Computed values

[r2SCAN+rVV10 with HSE06 band edges] cubic BaF2(110)/monoclinic As2Se3(010) heterostructure: valence offset (film less substrate) = -3.23 eV, conduction offset (film less substrate) = 3.64 eV
[r2SCAN+rVV10] tetragonal BiOF(001) with a tetragonal In(110) overlayer: shortest distance across = 2.57 Å, interface dipole = 0.286 eV
[r2SCAN+rVV10 with HSE06 band edges] orthorhombic Ag3Sn(100)/cubic SrO(100) stack (remark: this method failed a lab check: a barrier's change between two metals on one substrate): electron barrier = 2.70 eV, hole barrier = 2.07 eV
[r2SCAN+rVV10] Rh(001) on MgF2(101) (rutile structure): spacing = 2.16 Å
[r2SCAN+rVV10 with HSE06 band edges] P63/mmc InGaO3(0001) on P-62m SrP(10-10): valence offset (film less substrate) = -3.64 eV, conduction offset (film less substrate) = -1.48 eV
[r2SCAN+rVV10] trigonal BaZnO2(01-12) with a cubic NaBr(100) overlayer: work of separation = 0.645 J/m², shortest distance across = 2.17 Å, interface dipole = -0.164 eV
[r2SCAN+rVV10 with HSE06 band edges] Fm-3m Li2S(111) on C2/c SrAl4O7(100): valence offset (film less substrate) = 1.86 eV, conduction offset (film less substrate) = 0.595 eV
[r2SCAN] LaRuSi in P4/nmm: volume = 21.6 Å³ per atom; vs experiment: volume = 20.92 Å³/atom (diffraction)
[r2SCAN+rVV10] monolayer PdSe2 on Al(111) (remark: the sheet didn't stay whole): unrelaxed work of separation = 1.96 J/m², spacing = 2.26 Å, work function of the contact = 4.12 eV, change of vacuum level on adding the sheet = 0.948 eV
[r2SCAN] LaCuBeSi2S7 in P31, (01-12) surface plane (remark: may be polar): surface energy = 0.55 J/m²
[HSE06+SOC] GaN/In0.25Ga0.75N on In0.125Ga0.875N(0001): electron barrier from the first layer into the second = -0.568 eV, calculated first layer's gap = 3.04 eV, calculated second layer's gap = 2.29 eV
[r2SCAN+rVV10 with HSE06 band edges] cubic Si(100)/cubic Bi4Ge3O12(100) heterostructure, fit 2: valence offset (film less substrate) = 2.40 eV, conduction offset (film less substrate) = -1.07 eV
[r2SCAN] Zr3P in I-4: bulk modulus = 128 GPa
[r2SCAN+rVV10] cubic BaS(100) with a cubic LiF(100) overlayer: work of separation = 0.354 J/m², shortest distance across = 2.54 Å, interface dipole = -0.225 eV
[r2SCAN+rVV10] Im-3m W(111) on P63/mmc ZrNi3(0001), fit 2: work of separation = 4.21 J/m², shortest distance across = 2.37 Å, contact potential = -0.486 eV
[r2SCAN+rVV10 with HSE06 band edges] tetragonal In(101)/tetragonal ZrSiO4(100) stack (remark: this method failed a lab check: a barrier's change between two metals on one substrate): electron barrier = 1.61 eV, hole barrier = 4.88 eV